| formula | space group | experimental value | functional | result |
|---|---|---|---|---|
| thortveitite-type V2Mn2O7 | - | a = 6.713, b = 8.725, c = 4.969 Å (beta, monoclinic, diffraction, on the paper's own axes) | DFT-PBE | lattice parameter a 6.432 Å; lattice parameter b 8.755 Å; lattice constant c 5.056 Å |
| TaCoMo | P3m1 | - | DFT-PBE | lattice parameter a 4.435 Å; lattice constant c 2.673 Å; mass density 12.25 g/cm^3; average nearest-neighbor distance 2.673 Å; average bond length from Co to its 8 closest atoms 2.695 Å |